We ran r²SCAN on Ru4IrGa5 in P4/mmm and found that its N(E_F) including spin-orbit coupling is 0.70 per eV per atom. When ScPd5Te in P4/mmm is calculated with r²SCAN, the small-sphere absorption in water over the 400–700 nm range is 15 μm²/μm³ and the small-sphere absorption in water over the 700–1350 nm range is 3.0 μm²/μm³. Experiment gives RbLaO2 (R-3m) a volume of 19.82 Å³/atom (diffraction). When RbLaO2 in P63/mmc is calculated with r²SCAN, the volume is 19.8 Å3/atom. When BaRhIrZn in R3m is calculated with r²SCAN, the net magnetization is 0.13 μB/atom.